Within r²SCAN, Ti$_{10}$Mn$_{8}$FeNi (I4/mmm) (remark: doubtful: the cells may be in different spin or electronic states, so their differences needn't come from the stated change) is found to have a V/N of 13 Å³ per atom. Within r²SCAN, PbZnS$_{2}$ (I$\bar{4}$2d) is found to have a hole effective mass m$_{h}$* harmonically averaged over directions of 0.860 m_0. In3AlAs2Sb2 (P-4m2) (+3.6% uniaxial strain along [100]) was studied in vdW-DF-cx, where its computed band gap E$_{g}$ equals 0.0 eV. MnGeO$_{2}$ (Cmc2$_{1}$) ((010) in-plane biaxial strain of +1%) was studied in r²SCAN+rVV10, where its V/N equals 13 Å³ per atom. Hf$_{3}$Co$_{6}$B$_{3}$Si$_{2}$Ge (Fmm2) ((001) in-plane biaxial strain of -2.25%) was studied in r²SCAN, where its V/N equals 11 Å³ per atom. Within PET-OMat-S (machine-learned potential), Ga$_{2}$NSb (P3m1) (at a pressure of 5 GPa) is found to have a V/N of 18 Å³ per atom. LuFeZn$_{4}$ (F$\bar{4}$3m) was studied in HISS (remark: doubtful: the run may have ended in a false, metastable or unconverged electronic or spin state), where its electronic DOS in a window of about ±0.2 eV centered on the Fermi energy equals 0.317 states/eV per atom, its spin polarization P close to the Fermi level equals -37.07 % and its max. atomic spin moment m$_{s}$ equals 2.905 μ_B. Ti$_{5}$Mn$_{4}$Cu (P4/mmm) was studied in MACE-MPA-0 (machine-learned potential), where its formation energy per atom equals -0.3 eV per atom. LaLuSb2 (P4/mmm) was studied in LDA, where its electronic DOS in a window of about ±0.2 eV centered on the Fermi energy equals 0.131 states/eV per atom. Within r²SCAN, MgMnSi (P4/nmm) is found to have a C$_{13}$ of 38.85 GPa, a C$_{33}$ of 169.4 GPa, a C$_{44}$ of 48.98 GPa, a max. atomic spin moment m$_{s}$ of 2.620 μ_B, a Hill-averaged Poisson ratio of 0.201 and a longitudinal acoustic velocity (polycrystalline average) of 6.359 km/s. chalcopyrite magnesium silicon phosphide ([110] axis strained uniaxially by -4.5%) was studied in PET-OMat-S (machine-learned potential), where its V/N equals 21 Å³ per atom. In experiments on unstrained MgSiP2 (I-42d), the volume is 20.65 Å³/atom (diffraction). Within HSE06, Na$_{2}$CdSiSe$_{4}$ (I$\bar{4}$2m) is found to have a computed lowest direct band-gap energy E$_{dir}$ of 2.612 eV and a median optical transition energy of 6.916 eV. Within rVV10, ZrTiSe$_{6}$ (P$\bar{1}$) is found to have a formation energy per atom of -0.9 eV per atom. Ti$_{2}$FeCo (P4/mmm) (lattice fixed to that of Ti$_{2}$FeIr) was studied in PBEsol, where its orbital part of the moment on the most strongly magnetic element equals 0.034 μ_B. beta-GaS (P63/mmc) (+1.5% uniaxial strain along [11-20]) was studied in HSE06+D3, where its computed band gap E$_{g}$ equals 2.4 eV. Experiment gives unstrained GaS (P63/mmc) a band gap of 2.5 eV. Within PBEsol, MnRhNiAl (Pmmm) is found to have a formation energy per atom of -0.5 eV per atom. Within PET-OMAD-S (machine-learned potential), Pd6PbSb (P4/mmm) is found to have a bulk modulus of 149 GPa. Within r²SCAN-L, CoCu (R-3m) (at 10 GPa) is found to have a computed band gap E$_{g}$ of 0.0 eV. Y$_{6}$Ga$_{2}$N (Fm$\bar{3}$m) was studied in MACE-MPA-0 (machine-learned potential) (remark: without LO-TO splitting), where its highest Γ-point phonon frequency equals 346 cm^-1. HfTiPt9In (I4/mmm) was studied in r²SCAN, where its lattice parameter along the a axis equals 5.633 Å, its lattice constant c equals 23.89 Å, its density equals 18.37 g/cm3, its nearest-neighbor distance averaged over all atoms equals 2.762 Å, its minimum first-shell distance around Ti equals 2.722 Å and its d$_{max}$ from Ti to its first coordination shell equals 2.832 Å. MgCd$_{3}$SeTe$_{3}$ (P3m1) ((0001) in-plane biaxial strain of -1.2%) was studied in r²SCAN, where its median optical transition energy equals 4.994 eV, its E(ε) − E(0) equals 2.415 meV atom⁻¹ and its mean in-plane stress σ$_{∥}$ (positive = tensile) equals -0.887 GPa. silica (Ia$\bar{3}$d) was studied in BKS (force field), where its V/N equals 18 Å³ per atom. When SiO2 (P3121) is measured, the volume is 12.56 Å³/atom (diffraction). NaCaAs (F$\bar{4}$3m) was studied in PBEsol+D3 (remark: doubtful), where its hole effective mass m$_{h}$* harmonically averaged over directions equals 2.795 m_0. Within r²SCAN, Ga$_{4}$Al$_{4}$P$_{5}$As$_{3}$ (P3m1) (remark: doubtful) is found to have an electron band mass of 0.34 m_0. Within r²SCAN, ZrTa$_{2}$Fe$_{3}$ (P4/mmm) (ferromagnetic (100) planes stacked antiferromagnetically) is found to have a V/N of 15 Å³ per atom. Within LDA, Hf3Ta2WN6 (P3m1) (-1.5% uniaxial strain along [11-20]) is found to have an electronic DOS in a window of about ±0.4 eV centered on the Fermi energy of 0.313 states/eV per atom. SrIn$_{2}$SnO$_{6}$ (R$\bar{3}$) was studied in SevenNet-0 (machine-learned potential), where its C$_{44}$ equals 26.67 GPa, its Hill-averaged Poisson ratio equals 0.297, its longitudinal acoustic velocity (polycrystalline average) equals 5.128 km/s, its transverse sound velocity v$_{t}$ of the polycrystalline aggregate equals 2.753 km/s and its Debye temperature derived from elastic moduli equals 362.9 K. BaCa$_{2}$Sn (Cmcm) (+1.6% (001) biaxial strain, out-of-plane dimension fixed) was studied in BEEF-vdW, where its electronic DOS in a window of about ±0.2 eV centered on the Fermi energy equals 0.510 states/eV per atom. BaLaAlO$_{4}$ (I4mm) was studied in optB88-vdW, where its computed band gap E$_{g}$ equals 2.8 eV. Within r²SCAN, YAgSn$_{2}$S$_{4}$ (P2/m) is found to have a lattice parameter along the a axis of 6.847 Å, a b lattice parameter of 4.020 Å, a lattice constant c of 7.112 Å, a density of 5.051 g/cm3, a nearest-neighbor distance averaged over all atoms of 2.802 Å and an interaxial angle β in the conventional cell of 109.2 °. Within MACE-MPA-0 (machine-learned potential), La$_{2}$PdZnAs$_{2}$O$_{2}$ (P$\bar{4}$m2) is found to have a C$_{44}$ of 29.33 GPa, a Hill-averaged Poisson ratio of 0.330, a longitudinal acoustic velocity (polycrystalline average) of 4.248 km/s, a transverse sound velocity v$_{t}$ of the polycrystalline aggregate of 2.142 km/s and a Debye temperature derived from elastic moduli of 270.6 K. V$_{7}$Ag (Im$\bar{3}$m) was studied in HSE06, where its formation energy per atom equals 0.2 eV per atom.